We ran HSE06@PBE on Bi2O3 in Fd-3m (+1% biaxial strain in the (111) plane) and found that its calculated electronic band gap is 3.91 eV. Measurements on Bi2O3 (phase not stated) find a band gap of 2.8 eV (n-type electrode).

We ran PBE0@PBE on ordered Sn0.75Ge0.25O2 in C2/m, no. 12 and found that its calculated electronic band gap is 3.42 eV.

When Pb5HgS6 in P-6m2, no. 187 is calculated with WC, the calculated electronic band gap is 0.23 eV.

We ran DFT (PBE) on Ge2Al2S5 in P-3m1, no. 164 and found that its calculated electronic band gap is 0.00 eV.

When MgBeO2 in P3m1 (+1.5% uniaxial strain along [1-100]) is calculated with DFT (LDA), the calculated electronic band gap is 4.71 eV.

When Li2TaNbO6 in R-3 (-1.2% biaxial strain in the (0001) plane) is calculated with PBEsol0, the calculated electronic band gap is 5.04 eV.

We ran PBE0@PBE on Ge2SiN4 in P21/m, no. 11 and found that its calculated electronic band gap is 4.85 eV.

We ran r2SCAN+D3(BJ) on AgAsBr4 in C2/m, no. 12 and found that its calculated electronic band gap is 1.30 eV.

We ran DFT (r2SCAN) on Sb4N5 in I4/m, no. 87 and found that its calculated electronic band gap is 0.00 eV.

When InAu2PbSn2 in R3m, no. 160 is calculated with DFT (LDA), the calculated electronic band gap is 0.00 eV.

We ran GW (G0W0 from PBE) on CdZrCSe in P3m1, no. 156 (under uniaxial strain of +2% in the [0001] direction) and found that its calculated electronic band gap is 1.39 eV.

When neighborite (NaMgF3) (under uniaxial strain of +3% in the [100] direction) is calculated with HSE03, the calculated electronic band gap is 8.85 eV.

We ran DFT (r2SCAN) on In4AuSb5 in R3m, no. 160 (lattice parameters set to In4GaSb5 values) and found that its calculated electronic band gap is 0.00 eV.

When anatase-type ZrO2 in I41/amd is calculated with hybrid DFT (HSE06), the calculated electronic band gap is 5.60 eV. As measured, ZrO2 (phase not stated) has a band gap of 5.68 eV.

When ScInSi2O7 in C2, no. 5 is calculated with DFT (PBE), the calculated electronic band gap is 3.64 eV.

We ran PBE0@PBE on hexagonal GeSb4Te7 (remark: doubtful: the step to a band edge, which was taken from another method's bands, may not hold here) and found that its calculated electronic band gap is 0.74 eV. Experimentally, GeSb4Te7 (amorphous) has an optical gap of 0.5 eV (film, optical transmission).

We ran DFT (PBEsol) on MnFePdNi5 in P4/mmm (-2.25% biaxial strain in the (001) plane, other dimensions held) and found that its calculated electronic band gap is 0.00 eV.

When BaSrTi2O6 in Fm-3m is calculated with HSE03, the calculated electronic band gap is 2.90 eV. In the lab, BaSrTi2O6 (alloy, Pm-3m) shows a band gap of 3.46 eV (film, optical absorption edge).

When ZrTiVN3 in P3m1, no. 156 (under uniaxial strain of +0.8% in the [1-100] direction) is calculated with DFT (LDA), the calculated electronic band gap is 0.00 eV.

When CuMgSe2 in R3m, no. 160 (+2% uniaxial deformation along [0001], cell otherwise fixed) is calculated with RPBE, the calculated electronic band gap is 0.00 eV.

We ran DFT (PBEsol) on Ni2CuZn3 in P4/mmm, no. 123 and found that its calculated electronic band gap is 0.00 eV.

When wurtzite BAs (-1% isotropic strain within the (0001) plane) is calculated with GW (G0W0 from PBE), the calculated electronic band gap is 1.78 eV. In experiments on unstrained BAs (cubic (zinc blende), F-43m), the band gap is 1.82 eV (single crystal, 300 K, UV-visible absorption).

We ran DFT (PBEsol) on NbCo2 in Fd-3m, no. 227 (-1% isotropic strain within the (111) plane) and found that its calculated electronic band gap is 0.00 eV. In experiments on unstrained NbCo2 (MgCu2 type, Fd-3m), the band gap is 0 eV (a metal, no gap).

When a sheet of Bi3InSe3Te3 is calculated with hybrid DFT (HSE06), the calculated electronic band gap is 1.35 eV.

We ran PBE+D3(BJ) on HfSn3S2Se6 in P3m1, no. 156 and found that its calculated electronic band gap is 0.56 eV.

When CdZn2O3 in I-4m2, no. 119 (+1.5% isotropic strain within the (001) plane) is calculated with HSE06@PBE, the calculated electronic band gap is 1.75 eV.

When HfTiTaN3 in P-3m1 (P-3m1 order with 33% unlike pairs) is calculated with DFT (LDA), the calculated electronic band gap is 0.00 eV.

When KCaCO3F in P-6m2 (-3.6% biaxial strain in the (0001) plane) is calculated with GLLB-SC, the calculated electronic band gap is 8.51 eV.

When RhIr5Al6 in P4/mmm, no. 123 (lattice parameters set to RhCo5Al6 values) is calculated with DFT (PBE), the calculated electronic band gap is 0.00 eV.

We ran HSE06@PBE on MgZnSi2N4 in P21 (+1.5% biaxial strain in the (001) plane) and found that its calculated electronic band gap is 5.01 eV.

We ran MS2 on ordered MoS1.5Se0.5 in P3m1, no. 156 (at 1.5 GPa) and found that its calculated electronic band gap is 0.76 eV. As measured, MoS1.5Se0.5 (alloy, P63/mmc) has an optical gap of 1.79 eV (1 layer, photoluminescence).

We ran r2SCAN+rVV10 on GaB3N3Sb in Cm, no. 8 and found that its calculated electronic band gap is 0.23 eV.